Crystal, Symmetry, experiment, Method, Formation energy [eV/atom]
ordered Mg0.5Hg0.5O, R-3m, -, r2SCAN+rVV10, -1.58
Ni47Ge16Si, I4/mmm, -, r2SCAN, -0.24
Sn2Ag3Ge3P6, I-43m, -, r2SCAN+rVV10, -0.07
BiMgK, P4/nmm, -, r2SCAN+rVV10, -0.62
K2Mg3SnP4, C222, -, HSE06, -0.59
Pt5Co, Cmmm, -, r2SCAN, -0.11
Ca6PbO8, Fm-3m, -, HSE06, -2.58
Fe5Ge, P-3m1, -, r2SCAN, -0.05
KPt6AgB2, P6/mmm, -, r2SCAN, -0.30
half-Heusler PtMgSb, -, -, r2SCAN+rVV10, -0.76
In2Te5(II), -, In2Te5 (phase not stated): formation enthalpy -45.8 kcal/mol (298 K), r2SCAN+rVV10, -0.31
vasilite (Pd16S7), -, "formation enthalpy -579 kJ/mol (give or take 0.016, at 298 K, by high-temperature mixing calorimetry)", r2SCAN, -0.32
ZrSc5C4, C2/m, -, r2SCAN, -0.67
olivine-type SnMg2S4, -, -, r2SCAN, -1.16
La3Hg, Pm-3m, -, r2SCAN, -0.24
IrPb6O12, R-3, -, r2SCAN, -1.00
Ni5Pr2B4, C2/m, -, r2SCAN, -0.47
Ti3P-type Ta3Si, -, formation enthalpy -37 kcal/mol (298 K), r2SCAN, -0.48
RhZr, Pnma, -, r2SCAN, -0.87
PbBa3O4, Pmn2_1, -, r2SCAN, -2.41
ordered SrHgSe0.125S1.875, P1, -, r2SCAN, -1.30
Lu2Pb2O7, Fd-3m, -, HSE06, -2.06
GaBaN, P4/nmm, -, r2SCAN, -0.59
Rh8Ag7KS16, Cm, -, r2SCAN, -0.51
CuLaBaS3, Pnma, -, r2SCAN, -2.00
HfNiF6, R-3, -, r2SCAN+U, -3.41
Ne63F, Fm-3m, -, rev-vdW-DF2, -0.01
Dy4Te3S4, C2/m, -, r2SCAN+rVV10, -2.00
SnHgRb2Se4, I-42m, -, r2SCAN+rVV10, -0.89
HfMgSc2, R-3m, -, r2SCAN, 0.03
WUC2, Pnma, -, r2SCAN+rVV10, -0.39
CuMg2GaSe4, I-42m, -, HSE06+D3, -0.98